DFT results

VTaCN in Pmm2, no. 25 (-1.5% [100] uniaxial strain) was studied in DFT (PBE), where its atomic volume equals 10.0 Å³/atom.
SnSiSb2 in R3m, #160 was studied in PBE+D3(BJ), where its atomic volume equals 34.4 Å³/atom.
YTlTe$_{2}$ in I4/mcm, no. 140 was studied in DFT-LDA, where its atomic volume equals 30.4 Å³/atom.
Al$_{2}$TaTi in P3m1, no. 156 (-1.2% isotropic strain within the (0001) plane) was studied in SevenNet-l3i5 (machine-learned potential), where its atomic volume equals 16.9 Å³/atom.
TiNbSr$_{2}$O$_{6}$ in I4/m, no. 87 was studied in MACE-MPA-0 (machine-learned potential), where its atomic volume equals 12.9 Å³/atom.
Within PET-OMat-S (machine-learned potential), GeSn2N4 in P21/m (+2% biaxial strain in the (001) plane) is found to have an atomic volume of 15.9 Å³/atom.
Al$_{4}$Se$_{3}$S in P3m1, no. 156 (-3% isotropic strain within the (0001) plane) was studied in MACE-MPA-0+D3(BJ) (machine-learned potential), where its atomic volume equals 22.8 Å³/atom.
Within PET-MAD-S 1.6 (machine-learned potential), NbSi$_{3}$C$_{2}$Ge$_{2}$ in Amm2, no. 38 (P = 2.5 GPa) (remark: doubtful: it relaxed to a cell whose proportions differ from the given one's by over 8%) is found to have an atomic volume of 15.4 Å³/atom.
Ti$_{3}$SrBa$_{2}$O$_{9}$ in Pmm2, no. 25 (+2% [010] uniaxial strain) was studied in DFT (PBE), where its atomic volume equals 13.0 Å³/atom.
Within PBE+D3(BJ), Sb$_{4}$Se$_{3}$Te$_{3}$ in P2/m, no. 10 is found to have an atomic volume of 28.9 Å³/atom.
Within CHGNet 0.3.0 (machine-learned potential), SnGeO$_{4}$ in Cmmm, no. 65 (+1% isotropic strain within the (001) plane) is found to have an atomic volume of 11.3 Å³/atom.
Within GFN1-xTB (tight binding), ReMoW$_{2}$S$_{8}$ in P$\bar{6}$m2, no. 187 (remark: doubtful: it relaxed to a cell whose proportions differ from the given one's by over 8%) is found to have an atomic volume of 17.3 Å³/atom.
InCuAgIr in Pmmm, no. 47 (-1.5% isotropic strain within the (001) plane) was studied in PET-MAD-S 1.6 (machine-learned potential), where its atomic volume equals 15.4 Å³/atom.
Within DFT (PBE), TaKO$_{3}$ in Pm$\bar{3}$m, no. 221 (-0.8% isotropic strain within the (001) plane) is found to have an atomic volume of 12.7 Å³/atom. In the lab, unstrained TaKO3 (Pm-3m) shows a volume of 12.69 Å³/atom (298 K, diffraction).
Ni$_{2}$PbO$_{3}$ in Cmmm, no. 65 (P = 4 GPa) was studied in r2SCAN meta-GGA, where its atomic volume equals 12.9 Å³/atom.
Within PET-OMat-S (machine-learned potential), Fe2O3 in R-3c (+1.6% biaxial strain in the (0001) plane) is found to have an atomic volume of 10.8 Å³/atom. Experiment gives unstrained Fe2O3 (R-3c) a volume of 10.06 Å³/atom (diffraction).
Ge$_{2}$STe in Pm, no. 6 (+1% isotropic strain within the (001) plane) was studied in MACE-MPA-0 (machine-learned potential), where its atomic volume equals 25.6 Å³/atom.
Within SevenNet-0 (machine-learned potential), CsCl-type FeTi is found to have an atomic volume of 12.9 Å³/atom. As measured, FeTi (Pm-3m) has a volume of 13.18 Å³/atom (diffraction).
GaPtY in P$\bar{6}$2m, no. 189 was studied in PET-OMat-S (machine-learned potential), where its atomic volume equals 19.9 Å³/atom.
Within PBE+D3(BJ), Bi2Te3 in R-3m (+1% biaxial strain in the (0001) plane) is found to have an atomic volume of 33.7 Å³/atom. As measured, unstrained Bi2Te3 (R-3m) has a volume of 33.87 Å³/atom (diffraction).
Within DFT (PBE), NiTi$_{3}$Si$_{4}$ in Pm, no. 6 is found to have an atomic volume of 14.3 Å³/atom.
Ni3Sn in Pmmn was studied in DFT (PBEsol), where its atomic volume equals 12.4 Å³/atom. As measured, Ni3Sn (Fm-3m) has a volume of 13.37 Å³/atom (diffraction).
Sn$_{2}$CdAu in P$\bar{3}$m1, no. 164 (-3% isotropic strain within the (10$\bar{1}$0) plane) was studied in DFT (PBEsol), where its atomic volume equals 24.0 Å³/atom.
Co$_{3}$Fe in P4/mmm, no. 123 (+1% isotropic strain within the (001) plane) was studied in DFT (PBEsol), where its atomic volume equals 10.7 Å³/atom.
Al$_{3}$La$_{3}$N$_{2}$O$_{6}$ in Cm, no. 8 (+1.5% [010] uniaxial strain) was studied in DFT (PBEsol), where its atomic volume equals 15.0 Å³/atom.
Ga$_{3}$InN$_{4}$ in Amm2, no. 38 (-1.5% isotropic strain within the (010) plane) was studied in GFN1-xTB (tight binding), where its atomic volume equals 13.6 Å³/atom.
Within SevenNet-l3i5 (machine-learned potential), rhombohedral Sb in R-3m is found to have an atomic volume of 32.1 Å³/atom. Measurements on it find a volume of 29.99 Å³/atom (78 K, diffraction).
α-As$_{2}$Te$_{3}$ was studied in PET-OMat-S+D3(BJ) (machine-learned potential), where its atomic volume equals 27.6 Å³/atom. When As2Te3 (C2/m) is measured, the volume is 28.25 Å³/atom (diffraction).
Al$_{2}$YLuO$_{6}$ in P4/mmm, no. 123 (P = 16 GPa) was studied in DFT (PBE), where its atomic volume equals 9.4 Å³/atom.
Within MACE-MPA-0 (machine-learned potential), Pb2SnTiO6 in P4mm is found to have an atomic volume of 13.8 Å³/atom.
Within DFT (PBE), NiSi$_{2}$ in Fm$\bar{3}$m, no. 225 (-2.4% isotropic strain within the (110) plane) is found to have an atomic volume of 13.1 Å³/atom. In experiments on unstrained NiSi2 (Fm-3m), the volume is 13.17 Å³/atom (diffraction).
Zr$_{2}$HfC$_{3}$ in I4/mmm, no. 139 was studied in DFT (PBE), where its atomic volume equals 12.9 Å³/atom.